First-principles data

According to r2SCAN+rVV10, the (100) surface of Sn2NiMg (Cmmm) (11.5-Å-thick slab) has an electronic density of states near the Fermi level (within about 0.2 eV) of 0.499 states/eV per atom. According to r2SCAN meta-GGA, Fe3AlSi2 (P4/mmm) has a formation enthalpy of -0.28 eV atom⁻¹. At the MS0 level, a neutral Hg_{I} center (site 4 of 5) in Hg2AgI5 (P1) (32-atom cell, chemical potentials of the pure elements) (remark: doubtful: it includes the strain energy of another functional's geometry) shows a ΔEf of 1.24 eV. At the GGA-PBEsol level, a P_{O} center (site 2 of 2) in minium (lead(II,IV) oxide) (on 1 of 16 sublattice sites) shows a total spin moment per cell of 0.999 Bohr magnetons and a max. atomic spin moment ms of 0.295 Bohr magnetons. At the DFT-LDA level, Ba3SiO (I4/mcm) (remark: doubtful: it includes the strain energy of another functional's geometry) shows a formation enthalpy of -1.34 eV atom⁻¹. According to r2SCAN+SOC, Ti3Pt2Si3 (Cmcm) has an electronic density of states near the Fermi level (within about 0.4 eV) of 0.560 states/eV per atom. At the N12 level, P substituting for S (next to 3 Bi) in Ge2Bi2S2Te3 (R3m) (1 in 8) (remark: doubtful) shows a total spin moment per cell of 0.005 Bohr magnetons and a max. atomic spin moment ms of 0.001 Bohr magnetons. At the vdW-DF2 level, a S_{Ge} center in germanium-I (on 1 of 54 sublattice sites) shows an electronic density of states near the Fermi level (within about 0.4 eV) of 0.105 states/eV per atom. According to DFT-LDA, the (001) surface of PtIr (I4_1/amd) (15.5-Å-thick slab) has an electronic density of states near the Fermi level (within about 0.2 eV) of 1.260 states/eV per atom. According to DFT-LDA, the (010) surface of KHO (P21/c) (9.8 Å film) (remark: doubtful: it includes the strain energy of another functional's geometry) has a surface energy per unit area of 0.50 J/m². At the SOGGA11 level, SnNi6GeSe8 (Imm2) (remark: doubtful: it includes the strain energy of another functional's geometry) shows a formation enthalpy of -0.15 eV atom⁻¹. At the GGA-PBEsol level, the (001) surface of Zr3NbBi (C2/m) (11.0 Å film) shows an electronic density of states near the Fermi level (within about 0.2 eV) of 1.300 states/eV per atom. At the r2SCAN meta-GGA level, the (10-10) surface of Sc2InN (P63/mmc) (14.0 Å film) shows a surface energy per unit area of 1.76 J/m². At the r2SCAN meta-GGA level, Sb substituting for Fe (next to 8 Fe) in Fe11Si5 (Pm-3m) (1 in 22) (remark: doubtful: it includes the strain energy of another functional's geometry) shows a ΔE_sub of 2.56 eV. According to GAM, Ti substituting for Ta in Ta4CuGa (P4/mcc) (1 in 16) has a ΔE_sub of 0.03 eV. At the GGA-PBEsol level, the (110) surface of NiPt3 (Pmmm) (8.8-Å-thick slab) shows a magnetization M of 0.34 μB/atom. At the PBEsol+DMFT level, NbNi2Al (P63/mmc) shows a computed E_gap of 0.00 eV. In the lab, NbNi2Al (Fm-3m) shows a band gap of 0 eV (a metal, no gap). At the GGA-PBEsol level, an Au_{Zn} center (3-fold site) in Zn3PrP3 (P6_3/mmc) (on 1 of 18 sublattice sites) shows an a of 3.985 Å, a unit cell dimension c of 19.52 Å, an average distance from the impurity site to the 3 nearest atoms of 2.354 Å and an atomic volume change ΔΩ/Ω0 of 0.320 %. At the optB88-vdW level, AgPd4Ca5 (P4/mmm) shows an electronic density of states near the Fermi level (within about 0.2 eV) of 0.336 states/eV per atom. At the BEEF-vdW level, the (11-20) surface of Nb4GeC2Sb (P-6m2) (8.2 Å film) shows an electronic density of states near the Fermi level (within about 0.2 eV) of 0.706 states/eV per atom. According to DFT-LDA, a Si_{N} center (next to 3 In and 3 Sc) in In2Sc2YN5 (R3m) (x_Si = 20%) has a computed ε(lowest unoccupied) − ε(highest occupied) of 0.000 eV. According to GGA-PBEsol, SnCu3 (P6_3/mmc) has an electronic density of states near the Fermi level (within about 0.4 eV) of 0.259 states/eV per atom. At the HSE12 level, a Pt_{Cu} center in Ga4Cu4Ca3 (I-43m) (on 1 of 16 sublattice sites) shows an electronic density of states near the Fermi level (within about 0.4 eV) of 0.347 states/eV per atom. According to r2SCAN meta-GGA, the (10-10) surface of Al6FeGe2 (P-62m) (5.8-Å-thick slab) has an electronic density of states near the Fermi level (within about 0.2 eV) of 0.315 states/eV per atom. At the r2SCAN meta-GGA level, the (110) surface of PdTa5 (P4/mmm) (9.3-Å-thick slab) shows a work function Φ of 4.63 eV. At the HSE06 hybrid DFT level, a (101) slab of Cu2V (approximately 10 Å thick, {331} in cubic notation) shows a computed E_gap of 0.00 eV. According to HSE06+D3(BJ), a neutral Cu interstitial in NbWS2Se2 (Cm) (24-atom cell) has an electronic density of states near the Fermi level (within about 0.4 eV) of 0.254 states/eV per atom. According to HSE12s, the (001) surface of Ru2Si (C2/m) (16.2-Å-thick slab) has an electronic density of states near the Fermi level (within about 0.2 eV) of 0.425 states/eV per atom. At the r2SCAN meta-GGA level, the (11-20) surface of In3AuCo (P3m1) (4.5-Å-thick slab) shows a surface energy per unit area of 0.86 J/m². According to r2SCAN meta-GGA, Y8O3N3 (C222) has a calculated density of 5.721 g cm⁻³, a mean nearest-neighbour (NN) spacing of 2.407 Å, an a of 6.871 Å, a length of lattice vector b of 9.854 Å, a unit cell dimension c of 6.870 Å and an average distance between N and its 6 nearest neighbours of 2.431 Å. According to HSE06 hybrid DFT, vanadium replacing Cd in chalcopyrite cadmium germanium phosphide (x_V = 10%) (remark: doubtful) has a computed widest gap in the density of states around EF of 1.131 eV. When undoped CdGeP2 (I-42d) is measured, the band gap is 1.8 eV. According to GGA-PBEsol, rock-salt InP (Fm-3m) (remark: doubtful) has an electronic density of states near the Fermi level (within about 0.4 eV) of 0.408 states/eV per atom.